We ran bond-order (force field) on ordered Cd₀.₅Zn₀.₅Te [P3m1] (under biaxial strain of -1% in the (0001) plane) and found that its volume is 30.3 Å³/atom.
We ran LDA on Ti₂BiNaO₆ [P4mm] (under an applied pressure of 2 GPa) and found that its volumetric strain is -1.710 %.
When zincblende Sn₀.₅Si₀.₅ (Pmm2 ordered phase, 100% dissimilar pairs) is calculated with GFN1-xTB (tight binding), the relative energy E_rel (reference: Pmma ordering) is 168.0 meV atom⁻¹.
When Cd₆PbS₇ [R3m] is calculated with PET-OMat-S (machine-learned potential) (remark: without LO-TO splitting), the highest phonon wavenumber at q = 0 (without LO–TO splitting) is 286 cm^-1.
We ran PBEsol on NbAgO₃ [C2/m] and found that its volume is 16.2 Å³/atom. In experiments on NbAgO3 (Pbcm), the volume is 12.15 Å³/atom (292 K, diffraction).
We ran PBEsol on NbZrF₆ [Fm-3m] (under biaxial strain of -1.5% in the (001) plane) and found that its DOS within ~0.2 eV of EF is 0.920 states/eV per atom, its strain energy is 8.100 meV atom⁻¹ and its mean in-plane normal stress in the tension-positive convention is -4.660 GPa.
When ZrHfS4 [P-6m2] is calculated with PBE, the calculated bandgap energy is 0.00 eV.
We ran HSE06@PBE on Zn₂CdO₃ [P3m1] and found that its calculated bandgap energy is 1.44 eV.
We ran r2SCAN on cubic Laves phase LaAl2 [Fd-3m] (at 1.5 GPa) and found that its min. optical phonon freq. at Γ (imag. as negative) is 109.7 cm^-1.
We ran PBEsol on Zn₃S₂Te [P3m1] and found that its harmonic mean of the directional hole effective masses is 0.234 m_0.
We ran PBE on GaBiO4 [P3121] (-3% biaxial strain in the (0001) plane) and found that its lattice constant a is 5.140 Å, its lattice constant c is 12.74 Å, its theoretical density is 5.856 g/cm³, its average nearest-neighbor distance is 1.892 Å, its shortest bond length from Bi to its first coordination sphere is 2.027 Å and its maximum distance from Bi to its first-shell neighbors is 2.038 Å.
We ran LAK on trigonal Se and found that its stiffness matrix element C33 is 78.13 GPa, its stiffness matrix element C44 is 11.29 GPa, its Poisson's ratio (Voigt–Reuss–Hill average) is 0.295, its polycrystalline P-wave velocity is 2.580 km s⁻¹, its transverse sound velocity vt of the polycrystalline aggregate is 1.390 km s⁻¹ and its ΘD (elastic) is 146.5 K. In experiments on it, the C33 is 74.1 GPa (hexagonal, single crystal, 300 K), the C44 is 14.9 GPa (hexagonal, single crystal, 300 K), the Poisson's ratio is 0.27 (trigonal, isotropic value calculated from elastic data), the longitudinal speed of sound is 3350 m/s (293 K) and the Debye temperature is 150 K (hexagonal, determined at low temperature). In experiments on Se (amorphous), the transverse speed of sound is 0.96 km/s (290 K).
We ran PBEsol on hexagonal NiS (under biaxial strain of +2.4% in the (11-20) plane) and found that its min. optical phonon freq. at Γ (imag. as negative) is 72.82 cm^-1.
We ran WC on ordered Mg₀.₅Zn₀.₅O [P4/mmm] (under biaxial strain of +3% in the (001) plane) and found that its volume is 9.9 Å³/atom.
We ran r2SCAN on CrCuO₂ [C2/m] (ε_[001] = +1.6%, uniaxial) and found that its harmonic mean of the directional hole effective masses is 1.575 m_0 and its maximum site-projected spin moment is 2.802 μ_B. Experimentally, CrCuO2 (R-3m) has an ordered moment of 2.8 μB (for Cr, give or take 0.2, the largest moment of an elliptical helix, at 5 K, by neutron diffraction, on a single crystal).
When CdZnS2 [P3m1] (+2% biaxial strain in the (0001) plane) is calculated with WC, the volume is 22.4 Å³/atom.
We ran PET-MAD-S 1.6+D3(BJ) (machine-learned potential) on NaKGeF₆ [F-43m] (under biaxial strain of -1% in the (001) plane) and found that its strain energy is 0.907 meV atom⁻¹ and its mean in-plane normal stress in the tension-positive convention is -1.062 GPa.
We ran r2SCAN on NiPdGe [P4/nmm] (under biaxial strain of +3% in the (001) plane) and found that its DOS within ~0.2 eV of EF is 0.173 states/eV per atom.
We ran PBE+D3(BJ)+SOC on InAlGa2As2Bi2 [Pm] (remark: doubtful: it includes the strain energy of another functional's geometry) and found that its formation energy from the elements is -0.03 eV atom⁻¹.
We ran PBE+D3(BJ) on As2PBr [P3m1] and found that its formation energy from the elements is -0.04 eV atom⁻¹.
When MgGeO₂ [P4mm] (under an applied pressure of 3 GPa) is calculated with HSE06@PBE, the calculated bandgap energy is 2.18 eV.
When CrCdCuF₆ [P-31c] is calculated with PBE+U, the formation energy from the elements is -2.42 eV atom⁻¹.
When Bi2Al4O9 [Pbam] (+2% biaxial strain in the (001) plane) is calculated with PBE, the strain energy is 6.742 meV atom⁻¹ and the mean in-plane normal stress in the tension-positive convention is 4.256 GPa.
When LaCaNaCl₆ [P312] is calculated with PBE, the incompressibility is 24 GPa.
When tetragonal FeTe is calculated with LDA, the DOS within ~0.2 eV of EF is 0.629 states/eV per atom, the average band velocity magnitude at EF is 3.352 10⁵ m/s, the DOS spin polarization near EF is 30.79 % and the maximum site-projected spin moment is 2.331 μ_B. As measured, FeTe (P4/nmm) has an ordered moment of 2.3 μB (for Fe, approximate).
We ran CHGNet 0.3.0 (machine-learned potential) on Li2Ni3SbO8 [R-3m] and found that its volume is 10.6 Å³/atom.
When GaScY₆N₈ [C2/m] is calculated with PET-OMAD-S (machine-learned potential), the min. optical phonon freq. at Γ (imag. as negative) is -59.82 cm^-1.
We ran PBE+D3(BJ) on SbVSe₄ [P-6m2] ((0001)-plane biaxial strain: +2%, cell clamped out of plane) and found that its average nearest-neighbor distance is 2.672 Å, its shortest bond length from Se to its first coordination sphere is 2.556 Å and its maximum distance from Se to its first-shell neighbors is 2.789 Å.
We ran PET-MAD-S 1.6 (machine-learned potential) on ordered MgSe₀.₇₅Te₀.₂₅ [P3m1] (ε = +1.6% along [1-100], all other strain components zero) and found that its strain energy is 1.474 meV atom⁻¹ and its σ_uniaxial (tensile > 0) is 1.047 GPa.
When Mo₃WSe₂Te₆ [P3m1] is calculated with rev-vdW-DF2, the harmonic mean of the directional hole effective masses is 1.700 m_0.
When ScGeSbTe₄ [I-4m2] (under biaxial strain of +1.5% in the (001) plane) is calculated with PBE, the lattice strain perpendicular to the (001) planes is -0.228 %.
When Mo₄SSeTe₆ [P3m1] ((0001)-plane biaxial strain: +1.6%, cell clamped out of plane) is calculated with r²SCAN+rVV10, the strain energy is 6.182 meV atom⁻¹ and the mean in-plane normal stress in the tension-positive convention is 2.622 GPa.